Calculated properties

We ran DFT (r2SCAN) on Sr2CuGeSi2 [Fmmm] and found that its optical dielectric constant (real part, 633 nm) is 12 and its ε2 at 633 nm is 13.

We ran DFT (r2SCAN) on CuZnAl [Pnma] and found that its optical dielectric constant (real part, 633 nm) is -13 and its ε2 at 633 nm is 17.

When WZ AlAs is calculated with DFT (r2SCAN), the second-order elastic constant C11 is 140 GPa, the second-order elastic constant C12 is 51.2 GPa, the second-order elastic constant C13 is 34.8 GPa, the second-order elastic constant C33 is 161 GPa and the second-order elastic constant C44 is 35.8 GPa.

We ran DFT (r2SCAN) on PbIr2O6 [P-31m] and found that its volume magnetization μ0M is 0.19 T and its DOS spin polarization at EF is 67 %.

When La3RhZn [Fmmm] is calculated with DFT (r2SCAN), the K0 is 52 GPa.

We ran DFT (r2SCAN) on La2Pd8Sb [Amm2] and found that its spectral reflectance R(λ) at 450 nm is 53 %, its spectral reflectance R(λ) at 550 nm is 56 %, its spectral reflectance R(λ) at 633 nm is 58 % and its spectral reflectance R(λ) at 650 nm is 58 %.

When LaCrIrO6 [P-31c] is calculated with DFT (r2SCAN), the Néel temperature is 278 K, the mean-field ordering temperature is 673 K, the θCW is -793 K, the energy span of the magnon dispersion is 155 meV, the fastest spin-wave speed is 45 km s⁻¹ and the lowest magnon velocity is 6.7 km s⁻¹.

We ran DFT (r2SCAN) on CoSbS [Pca21] and found that its Bader partial charge averaged over Co sites is 0.25 e, its Bader partial charge averaged over Sb sites is 0.48 e and its Bader partial charge averaged over S sites is -0.73 e.

When Ir2Se3 [R-3c] is calculated with DFT (r2SCAN), the band gap pressure coefficient is -2.0 meV/GPa, the calculated band-gap deformation potential dE_g/d ln V is 0.30 eV, the calculated change in the smallest direct energy gap per unit volumetric strain is -0.90 eV and the modulus of hydrostatic compression is 148 GPa.

We ran DFT (r2SCAN) on olivine-type Mn2GeSe4 and found that its electron effective mass for density of states calculations is 1.1 m₀, its Nc at 300 K is 3.1e+19 cm^-3, its energy offset of the next same-spin conduction band is 0.18 eV, its effective mass of holes is 0.81 m₀, its density-of-states mass md* for holes is 1.6 m₀ and its 300 K effective density of valence-band states NV is 5.3e+19 cm^-3.

We ran DFT (r2SCAN) on Mg3Pt3Al [Cmmm] and found that its energy width ΔE of the hyperbolic window is 0.00 eV and its absorptive part ε2 of the interband dielectric function averaged from 800 to 2500 nm is 33.

We ran DFT (r2SCAN) on LiZnPO4·H2O [Pca21] and found that its electron effective mass for density of states calculations is 0.53 m₀, its Nc at 300 K is 9.6e+18 cm^-3, its energy difference between the first and second conduction bands is 0.41 eV, its effective mass of holes is 18 m₀, its density-of-states mass md* for holes is 15 m₀ and its 300 K effective density of valence-band states NV is 1.5e+21 cm^-3.

We ran hybrid DFT (HSE06) on Mg2AsI [R-3m] and found that its calculated VBM–CBM gap is 1.22 eV.

We ran DFT (r2SCAN) on HfNi2Zn [P63/mmc] and found that its heat of formation is -0.43 eV/atom.

We ran DFT (r2SCAN) on Ba4ZnNb3O12 [Im-3m] and found that its DOS at the Fermi level is 0.25 per eV per atom.

We ran DFT (r2SCAN) on BaZn(BO3)F [P-6] and found that its electronic band gap at the r2SCAN level without SOC is 4.25 eV. When it is measured, the optical gap is 5.56 eV (UV cut-off).

We ran DFT (r2SCAN) on NaVF6 [C2/m] and found that its heat of formation is -3.03 eV/atom.

When Ca3Pt3Tl2Pb [Amm2] is calculated with DFT (r2SCAN), the imaginary part of the interband dielectric function at 0.5 eV is 51, the imaginary part of the interband dielectric function at 0.75 eV is 48, the imaginary part of the interband dielectric function at 1 eV is 40, the imaginary part of the interband dielectric function at 1.25 eV is 25, the imaginary part of the interband dielectric function at 1.5 eV is 21 and the imaginary part of the interband dielectric function at 2 eV is 20.

We ran r2SCAN+rVV10 on InPuOTe2 [P4/nmm] and found that its distance between the nearest plutonium and oxygen atoms is 2.34 Å and its distance between the nearest indium and tellurium atoms is 2.85 Å.

When Y2AlSn2 [Immm] is calculated with DFT (r2SCAN), the Y 4d orbital occupancy per atom is 2.1, the normalized first moment of the occupied Y 4d projected density of states about EF is -1.75 eV, the Al 3p orbital occupancy per atom is 2.2, the normalized first moment of the occupied Al 3p projected density of states about EF is -3.06 eV, the Sn 5s orbital occupancy per atom is 1.3 and the normalized first moment of the occupied Sn 5s projected density of states about EF is -7.63 eV.

When MoNi6Zn [Pmm2] is calculated with DFT (r2SCAN), the CIELAB lightness L* is 85, the CIELAB a* (+ red, − green) is 1, the b* coordinate in CIELAB colour space is 1 and the colour coordinate C* (CIELAB) is 1.

When La2Au3Si [Pmm2] is calculated with DFT (r2SCAN), the modulus of rigidity (G) is 22.1 GPa, the Young's modulus E is 61.0 GPa, the Poisson's ratio is 0.38, the volumetric mass density is 10.4 g/cm³, the modulus of hydrostatic compression is 72.3 GPa and the Ranganathan–Ostoja-Starzewski anisotropy index is 1.7.

When La3BiO4Se3 [Amm2] is calculated with r2SCAN shifted to the HSE06 gap, the calculated offset of the absorption onset above the band gap is 0.12 eV, the absorption threshold for vertical transitions at α = 10 μm⁻¹ is 2.49 eV, the direct-transition absorption coefficient α(589 nm) is 0.00 per μm and the η_max of an ideal 0.5 μm thick solar cell (direct transitions only) is 14.1 %.

We ran r2SCAN+U on KPb2PuBr8 [P2/m] and found that its Pu-site μ_spin magnitude (incl. SOC) is 4.64 μB and its total spin moment (SOC included) is 4.85 μB per formula unit.

When PuHBr2 [R3m] is calculated with r2SCAN+rVV10, the mh* (ab plane) is 46 m₀.

We ran DFT (r2SCAN) on Sc8SiAs3Te4 [R-3m] and found that its Sc 3d partial density of states at the Fermi level per eV per Sc atom is 0.72, its Si 3p partial density of states at the Fermi level per eV per Si atom is 0.070, its As 4s partial density of states at the Fermi level per eV per As atom is 0.003, its As 4p partial density of states at the Fermi level per eV per As atom is 0.048, its Te 5s partial density of states at the Fermi level per eV per Te atom is 0.003 and its Te 5p partial density of states at the Fermi level per eV per Te atom is 0.072.

When HfZrTa4 [F-43m] is calculated with DFT (r2SCAN), the second-order elastic constant C11 is 174 GPa, the second-order elastic constant C12 is 138 GPa and the second-order elastic constant C44 is 23.1 GPa.

We ran hybrid DFT (HSE06) on C13H13NO3 [P21] and found that its calculated Eg (direct) is 4.19 eV and its bandgap calculated with spin–orbit coupling (SOC) is 4.18 eV.

When Y3PN5 [I4/mcm] is calculated with DFT (r2SCAN), the energy width ΔE of the hyperbolic window is 0.00 eV and the absorptive part ε2 of the interband dielectric function averaged from 800 to 2500 nm is 4.7.

When LuNiSi2 [Cmcm] is calculated with DFT (r2SCAN), the absorption cross section per unit volume of a small sphere in water from 400 to 700 nm is 14 μm²/μm³ and the absorption cross section per unit volume of a small sphere in water from 700 to 1350 nm is 7.9 μm²/μm³.

When NaSrLaF6 [P3] is calculated with DFT (r2SCAN), the mh* (ab plane) is 8.3 m₀ and the hole mass parallel to the c-axis is 5.0 m₀.

When BaSr2Zn2 [C2/c] is calculated with DFT (r2SCAN), the heat of formation is -0.12 eV/atom.